Computed values

1. PtZn<sub>3</sub> (space group I4/mmm): DFT (PBEsol) cell volume per atom 13.8 Å^3/atom
2. NbRhAl<sub>2</sub> (space group P4/mmm): PET-OMAD-S (machine-learned potential) lowest zone-center optical phonon frequency (negative if imaginary) 139.2 cm⁻¹
3. Mg2CdZn2O5 (space group C2), neutral Mg vacancy, 30-atom cell: r²SCAN+D3(BJ)-ATM total magnetization of the cell 2 μB, largest atomic spin magnetic moment 0.363 μB
4. MnCu2Ga (space group P4/mmm), neutral Cu-on-Ga antisite, 32-atom cell: DFT (PBEsol) density of states within about 0.4 eV of the Fermi energy 0.481 states/eV per atom, spin polarization near E<sub>F</sub> -5.44 %, total magnetization of the cell 0.853 μB, largest atomic spin magnetic moment 3.044 μB
5. NbNiSi<sub>2</sub> (space group P4/nmm), neutral Si on the Nb site (SiNb), simulation box of 32 atoms: rVV10 (remark: doubtful) total magnetization of the cell 1.436 μB
6. BaAg2GeS4 (space group I222), (001) surface, 4.0 Å film: hybrid DFT (HSE06) mean nearest-neighbor separation 2.422 Å, distance between the top and bottom atomic planes of the slab 2.892 Å, closest atom–atom distance 2.260 Å
7. Ga<sub>6</sub>As<sub>3</sub>P<sub>2</sub>Sb (space group Cm): DFT (PBEsol) ΔE<sub>mix</sub> vs. Cm Ga<sub>6</sub>P<sub>5</sub>Sb and Cm Ga<sub>6</sub>As<sub>5</sub>Sb 16.30 meV/atom
8. Rh<sub>2</sub>ZnIn<sub>2</sub> (space group P4/mbm), (100) facet, film thickness 6.5 Å: DFT (r2SCAN) density of states within about 0.2 eV of the Fermi energy 0.766 states/eV per atom
9. Nb<sub>2</sub>MoRu (space group Fm-3m), neutral interstitial N atom (N<sub>i</sub>), simulation box of 32 atoms: DFT (PBEsol) density of states within about 0.4 eV of the Fermi energy 0.542 states/eV per atom
10. GdPtSi (space group I4<sub>1</sub>md), (110) facet, film thickness 4.3 Å: hybrid DFT (HSE06) (remark: doubtful: it includes the strain energy of another functional's geometry) surface energy σ 1.79 J m-2
11. Mg<sub>2</sub>MnI<sub>6</sub>, neutral vacant Mg site (VMg) in a sheet, simulation box of 36 atoms: HISS ionization energy 6.72 eV
12. MnFe<sub>3</sub>Co (space group Imm2), (100) facet, film thickness 3.6 Å: DFT (r2SCAN) density of states within about 0.2 eV of the Fermi energy 0.663 states/eV per atom, spin polarization near E<sub>F</sub> -59.36 %, largest atomic spin magnetic moment 3.876 μB
13. YSc<sub>8</sub> (space group I4/mmm), (110) facet, film thickness 20.7 Å: DFT (r2SCAN) density of states within about 0.2 eV of the Fermi energy 2.146 states/eV per atom
14. HfPdCuSi<sub>2</sub> (space group I-4m2), (100) facet, film thickness 7.5 Å: HSE12s density of states within about 0.2 eV of the Fermi energy 0.272 states/eV per atom
15. Ta<sub>8</sub>Ir (space group I4/mmm): hybrid DFT (HSE06) density of states within about 0.4 eV of the Fermi energy 0.751 states/eV per atom
16. BiInSb<sub>2</sub>Te<sub>6</sub> (space group Pm), ultrathin sheet, 2L: MGGAC calculated energy band gap 0.48 eV
17. Sr<sub>3</sub>AuIn<sub>3</sub>Ge<sub>2</sub> (space group P-62m), (10-10) facet, film thickness 13.0 Å: hybrid DFT (HSE06) work function 2.83 eV
18. Ru3RhAl4 (space group I4/mmm): MS-B86bl (remark: doubtful: it includes the strain energy of another functional's geometry) formation enthalpy -0.85 eV/atom
19. HfZr<sub>2</sub> (space group Cmcm), (001) facet, film thickness 12.7 Å: DFT (r2SCAN) density of states within about 0.2 eV of the Fermi energy 1.155 states/eV per atom
20. Cs<sub>2</sub>MnSe<sub>2</sub> (space group Ibam), neutral Se self-interstitial (Se<sub>i</sub>), simulation box of 30 atoms: DFT (PBEsol) (remark: not the ground state) total magnetization of the cell 30 μB, largest atomic spin magnetic moment 4.214 μB
21. D022 NbPd3 (space group I4/mmm), Cd substituting for Nb, 11.1% Cd: DFT (r2SCAN) unit-cell edge length a 3.917 Å, c 8.000 Å, average nearest-neighbor distance at the 12-coordinate dopant site 2.840 Å, ΔV<sub>atom</sub>/V<sub>atom</sub> 0.481 %
22. copper tungstate (space group P2<sub>1</sub>/c): DFT (PBEsol) (remark: not the ground state) density of states within about 0.4 eV of the Fermi energy 0.279 states/eV per atom, spin polarization near E<sub>F</sub> -27.04 %, largest atomic spin magnetic moment 0.543 μB; vs experiment: CuWO4 (triclinic cuproscheelite, P-1): ordered moment 0.67 μB (for Cu)
23. Ga<sub>5</sub>Al<sub>2</sub>As<sub>5</sub>Sb<sub>2</sub> (space group Cm), neutral vacant Sb site (VSb) (next to 4 Ga), simulation box of 42 atoms: hybrid DFT (HSE06) (remark: doubtful) total magnetization of the cell 1 μB
24. MgAlFe<sub>2</sub>Ni<sub>4</sub>C<sub>2</sub> (space group I4/mmm): DFT (r2SCAN) density of states within about 0.4 eV of the Fermi energy 0.495 states/eV per atom, highest Γ-point phonon frequency of the simulation cell 851.5 cm⁻¹, Voigt-Reuss-Hill Poisson ratio ν<sub>VRH</sub> 0.286, longitudinal wave speed c<sub>L</sub> in a polycrystal 7.364 km s⁻¹, transverse acoustic velocity v<sub>T</sub> in polycrystalline form 4.030 km s⁻¹, Debye temperature from elastic constants 611.6 K
25. CdHg2SeO6 (space group P-1), N substituting for O (site 1 of 6), 1 in 24: DFT (PBEsol) ΔE<sub>sub</sub> 4.45 eV
26. ordered SnSi<sub>2.5</sub>Ge<sub>1.5</sub>C<sub>2</sub> (space group P1), neutral vacant C site (VC) (site 4 of 4), simulation box of 28 atoms: HISS density of states within about 0.4 eV of the Fermi energy 0.118 states/eV per atom
27. ordered InP<sub>0.75</sub>As<sub>0.25</sub> (space group Pm), neutral vacant P site (VP) (site 1 of 6), 32 atoms per supercell, pure elements as reference: r²SCAN+rVV10+SOC (remark: doubtful: it includes the strain energy of another functional's geometry) ΔE<sub>f</sub> 2.82 eV
28. TaRhCu<sub>4</sub> (space group F-43m): r²SCAN+rVV10 density of states within about 0.4 eV of the Fermi energy 0.381 states/eV per atom
29. IrPt<sub>6</sub>Pd (space group P4/mmm), neutral vacant Pd site (VPd), 32 atoms per supercell, pure elements as reference: DFT (r2SCAN) ΔE<sub>f</sub> 0.90 eV
30. magnesium pyrovanadate (space group C2/m): MS1 (remark: doubtful: it includes the strain energy of another functional's geometry) formation enthalpy -2.64 eV/atom; vs experiment: Mg2V2O7 (triclinic, P-1): formation enthalpy -2.672 eV/atom (298 K)
31. C<sub>3</sub>NH<sub>5</sub>Br, I on the Br site (IBr) in a sheet, 1 out of 4: DFT (PBEsol) calculated largest gap near E<sub>F</sub> 3.520 eV, calculated gap between the highest occupied and lowest unoccupied levels 3.520 eV
32. Ir<sub>3</sub>Si (space group I4/mcm), Sn on the Ir site (SnIr) (12-fold site), 1 out of 24: DFT (r2SCAN) unit-cell edge length a 5.301 Å, c 7.926 Å, average nearest-neighbor distance at the 12-coordinate dopant site 2.790 Å, ΔV<sub>atom</sub>/V<sub>atom</sub> 1.527 %